Computed values

HSE06@PBE gives K2TaNbO6 (Pmm2) a theoretical electronic band gap of 3.69 eV. Experiment gives KTa0.5Nb0.5O3 (alloy) a band gap of 3.6 eV.
GGA-PBEsol predicts that ordered MgTe$_{0.5}$Se$_{0.5}$ (P-6m2, no. 187) has a bulk modulus of 56 GPa.
LDA+U predicts that Cu1 O5 Se2 (C2/c, no. 15) (remark: not the ground state) has a magnetization M of 0.00 μB per atom.
MACE-MPA-0 (machine-learned potential) predicts that Ge2 Sn1 (P6/mmm, no. 191) has a bulk modulus of 58 GPa.
r²SCAN gives K1 P4 Sc3 V1 (P-43m, no. 215) (-1.2% biaxial strain in the (001) plane) a N(E) within ~0.2 eV of E$_{F}$ of 0.818 states/eV per atom.
SevenNet-l3i5 (machine-learned potential) predicts that Mg4Sb2O (I4/mmm) has a C44 of 18.19 GPa, a ν (Hill average) of 0.348, a polycrystalline longitudinal elastic wave velocity v$_{l}$ of 4.686 km s⁻¹, an aggregate shear-wave velocity V$_{S}$ of 2.262 km s⁻¹ and a θ$_{D}$^el of 281.4 K.
GGA-PBEsol predicts that Br2 Cs1 Tl1 (P-3m1, no. 164) has a θ$_{D}$^el of 104.0 K.
r²SCAN predicts that Bi2 Cr1 Fe1 (P-3m1, no. 164) has a magnetization M of 1.54 μB per atom.
GGA-PBE gives body-centered cubic Mo a theoretical density of 10.09 g cm⁻³, a mean NN distance of 2.738 Å, a lattice constant a of 3.161 Å and a ⟨d⟩ from the Mo site to its 8 NNs of 2.738 Å. Experimentally, Mo (Im-3m) has a density of 10.2 g/cm³ (bcc, 298 K) and a = 3.15 Å.
PBE+D3(BJ) predicts that GeSi3O8 (C2) (-2.4% uniaxial strain along [010]) has a theoretical E$_{g}$^dir of 4.869 eV.
r2SCAN+D3(BJ) predicts that CdI2-type MgCl$_{2}$ (+1.5% biaxial strain in the (0001) plane, other dimensions held) (remark: without LO-TO splitting) has a highest-frequency Γ mode without LO–TO splitting of 339 cm-1.
r²SCAN gives CsZnF3 (Pm-3m) (remark: doubtful) a harmonic average of the effective mass of holes over crystal directions of 1.234 m_e.
MS2 predicts that rock-salt GeS (Fm-3m) (at 7.5 GPa) has an atomic volume of 17.8 Å³ per atom. Measurements on GeS (Pnma) at ambient pressure find a volume of 20.48 Å³/atom (diffraction).
BLYP+U predicts that F3 Hg1 Ni1 (Pm-3m, no. 221) (spins alternating (111) planes) has a N(E) within ~0.4 eV of E$_{F}$ of 0.341 states/eV per atom and a maximum local spin moment of 1.847 μ_B.
r2SCAN+rVV10 predicts that Ga4 S1 Se7 Tl4 (Pm, no. 6) has an atomic volume of 27.1 Å³ per atom.
GGA-PBEsol gives Al3 In2 N7 Sc2 (R3m, no. 160) (+3% biaxial strain in the (0001) plane, other dimensions held) an electron effective mass m* of 0.53 m_e.
GGA-PBE gives ZnAl (R-3m) an atomic volume of 15.9 Å³ per atom.
RPBE+D3 predicts that Ge1 S1 Se1 (P3m1, no. 156) has a lowest zone-centre optic mode frequency (negative when imaginary) of 139.0 cm-1.
HSE06@PBE predicts that Lu1 O4 Ta1 (P-4m2, no. 115) has a theoretical electronic band gap of 4.50 eV.
MACE-MPA-0 (machine-learned potential) gives Co2 Fe3 Ni1 (P-3m1, no. 164) a bulk modulus of 191 GPa.
DFT-LDA gives Ba2 O6 Sc1 Ta1 (P4/mmm, no. 123) a Hill shear modulus of 107.7 GPa, a modulus of elasticity (Hill average) of 267.3 GPa, a C11 of 359.7 GPa, a C12 of 95.32 GPa and a C13 of 88.43 GPa.
GGA-PBEsol gives TiCr3Al2C2 (P3m1) (+1.2% uniaxial strain along [11-20]) a mean transverse strain ε$_{trans}$ of -0.255 %.
BLYP gives Al1 O7 Si2 Y1 (C2/m, no. 12) (on the lattice of YScSi2O7) a theoretical E$_{g}$^dir of 4.280 eV.
GGA-PBEsol gives As1 Au1 F4 (Cmmm, no. 65) a theoretical density of 5.886 g cm⁻³, a mean NN distance of 2.102 Å, a lattice constant a of 7.750 Å, a b of 8.058 Å, a unit-cell edge length c of 3.143 Å and a ⟨d⟩ from the Au site to its 6 NNs of 2.518 Å.